Calculated properties

In the lab, CrF2 (P21/c) shows a volume of 12.96 Å³/atom (diffraction). We ran OFR2 on CrF2 (P21/c) and found that its V/N is 12.9 Å³/atom.

Experimentally, Fe2MgO4 (P4122) has a volume of 9.98 Å³/atom (diffraction). We ran r2SCAN+U, at 300 K with vibrations on inverse spinel Fe2MgO4 (Imma) and found that its V/N is 10.6 Å³/atom.